crystal  symmetry  system  theory  remark  result  observed
MnP-type PtGe(100) slab  -  film thickness 8.6 Å  DFT (PBE)  doubtful  N(E) within ~0.2 eV of E_F 0.412 states/eV per atom  -
orthorhombic ordered NiGe₀.₅Si₀.₅(100) slab  Pmn2₁  film thickness 8.4 Å  DFT (PBEsol)  -  N(E) within ~0.2 eV of E_F 0.470 states/eV per atom  -
CoPd  C2/m  (001) surface, 17.5 Å film  r2SCAN meta-GGA  -  N(E) within ~0.2 eV of E_F 0.810 states/eV per atom; spin polarization near E_F -70.52 %; largest single-site spin moment (m_max) 2.161 Bohr magnetons  -
rhombohedral W₃Mn(0001) slab  R-3m  film thickness 5.3 Å  DFT-LDA  -  N(E) within ~0.2 eV of E_F 0.853 states/eV per atom; spin polarization near E_F 7.04 %; largest single-site spin moment (m_max) 2.213 Bohr magnetons  -
orthorhombic InSb(010) slab  Pmmn  film thickness 11.7 Å  DFT-LDA  -  N(E) within ~0.2 eV of E_F 0.437 states/eV per atom  -
beta1-NiZn  -  -  WC  -  N(E) within ~0.2 eV of E_F 0.312 states/eV per atom; avg. Fermi velocity v_F 7.244 10⁵ m/s  -
hexagonal PdAg₃(11-20) slab  P-6m2  film thickness 5.6 Å  DFT (PBEsol)  doubtful  N(E) within ~0.2 eV of E_F 0.438 states/eV per atom  -
CuAu-type NiPt  -  -  DFT (PBE)  -  N(E) within ~0.2 eV of E_F 1.446 states/eV per atom; spin polarization near E_F -55.41 %; largest single-site spin moment (m_max) 0.747 Bohr magnetons  Ni0.5Pt0.5 (alloy, Fm-3m): ordered moment = 0.28 μB (for Ni, magnetic diffuse neutron scattering)
orthorhombic NiBiP(100) slab  Pca2₁  film thickness 9.0 Å  DFT (PBE)  -  N(E) within ~0.2 eV of E_F 0.448 states/eV per atom  -
Ti  -  slab cut parallel to the (0001) plane, approx. thickness 9 Å, Ag instead of the outermost Ti  r2SCAN meta-GGA  -  N(E) within ~0.2 eV of E_F 0.957 states/eV per atom  -
Mo  -  (001) film, about 11 Å thick, with Ta for the outermost Mo  DFT (PBEsol)  -  N(E) within ~0.2 eV of E_F 0.972 states/eV per atom  -
monoclinic Cr₂TiS₄  C2/m  -  DFT (PBEsol)  -  N(E) within ~0.2 eV of E_F 0.517 states/eV per atom; spin polarization near E_F 27.20 %; largest single-site spin moment (m_max) 2.410 Bohr magnetons  -
orthorhombic Pt₅NiSi₃  Amm2  -  DFT (PBE)  -  N(E) within ~0.2 eV of E_F 0.221 states/eV per atom  -
orthorhombic ordered Hf₀.₅Ti₀.₅Si₂(110) slab  F222  film thickness 4.3 Å  DFT (PBEsol)  -  N(E) within ~0.2 eV of E_F 0.471 states/eV per atom  -
CoCuSi₂  -  slab cut parallel to the (010) plane, slab thickness of about 12 Å, indexed in the ordered cell, Cu atoms nearest the surface replaced with Au  DFT-LDA  -  N(E) within ~0.2 eV of E_F 0.531 states/eV per atom  -
orthorhombic Fe₅Co(010) slab  Cmmm  film thickness 6.0 Å  r2SCAN meta-GGA  -  N(E) within ~0.2 eV of E_F 0.784 states/eV per atom; spin polarization near E_F -64.04 %; largest single-site spin moment (m_max) 3.004 Bohr magnetons  -
IrPtAl3  P3m1  (11-20) surface, 6.3 Å film  WC  -  N(E) within ~0.2 eV of E_F 0.450 states/eV per atom  -
tetragonal La₂NiS₄  I4/mmm  -  DFT (PBE)  -  N(E) within ~0.2 eV of E_F 0.726 states/eV per atom; spin polarization near E_F -49.89 %; arithmetic mean of the Voigt and Reuss shear moduli 14.66 GPa; VRH Young's modulus 40.87 GPa; C11 85.34 GPa; C12 75.29 GPa  -
CuSnO2  P4mm  -  vdW-DF  -  N(E) within ~0.2 eV of E_F 0.463 states/eV per atom; avg. Fermi velocity v_F 3.161 10⁵ m/s  -
rhombohedral LaCo₂Ge(11-20) slab  R-3m  film thickness 4.0 Å  r2SCAN meta-GGA  -  N(E) within ~0.2 eV of E_F 0.932 states/eV per atom  -
tetragonal Cu₂Sb(001) slab  P4/nmm  film thickness 12.3 Å  r2SCAN+SOC  -  N(E) within ~0.2 eV of E_F 0.374 states/eV per atom  -
monoclinic MnSb₄(110) slab  C2/m  film thickness 11.8 Å  RPBE  -  N(E) within ~0.2 eV of E_F 0.506 states/eV per atom; spin polarization near E_F 3.61 %; largest single-site spin moment (m_max) 3.450 Bohr magnetons  -
Co₄Pd₃  -  slab cut parallel to the (100) plane, ~10 Å slab cut parallel to the {211} planes of the cubic parent structure  r2SCAN+rVV10  -  N(E) within ~0.2 eV of E_F 0.819 states/eV per atom; spin polarization near E_F -68.88 %; largest single-site spin moment (m_max) 2.150 Bohr magnetons  -
rhombohedral GeSb₂Se₄  R-3m  -  DFT-LDA  doubtful  N(E) within ~0.2 eV of E_F 0.280 states/eV per atom  -
tetragonal HfNbC₂(110) slab  P4/mmm  film thickness 6.8 Å  DFT (PBEsol)  -  N(E) within ~0.2 eV of E_F 0.268 states/eV per atom  -
Cu(111) slab  -  film thickness 6.2 Å  DFT (PBE)  doubtful  N(E) within ~0.2 eV of E_F 0.359 states/eV per atom  -
hexagonal Mg₃Au(0001) slab  P6₃/mmc  film thickness 8.5 Å  revPBE+D3(BJ)  -  N(E) within ~0.2 eV of E_F 0.348 states/eV per atom  -
W  -  slab cut parallel to the (110) plane, thickness ≈ 11 Å  RPBE  -  N(E) within ~0.2 eV of E_F 0.686 states/eV per atom  -
FeB-type ZrSi(010) slab  -  film thickness 5.7 Å  DFT (PBE)  -  N(E) within ~0.2 eV of E_F 0.421 states/eV per atom  -
TiNbO₄  -  slab cut parallel to the (010) plane, ~10 Å slab cut parallel to the {110} planes of the tetragonal parent structure  PW91  -  N(E) within ~0.2 eV of E_F 0.557 states/eV per atom  -
hexagonal WRh₃(0001) slab  P6₃/mmc  film thickness 4.3 Å  DFT (PBE)  -  N(E) within ~0.2 eV of E_F 1.387 states/eV per atom  -
orthorhombic AgAuPdSn(100) slab  Pmn2₁  film thickness 9.4 Å  DFT (PBEsol)  -  N(E) within ~0.2 eV of E_F 0.419 states/eV per atom  -